NaNO2 (Imm2)
functional: PBE+D3(BJ)
volume: 13.4 Å³/atom
experiment: volume 13.83 Å³/atom (diffraction)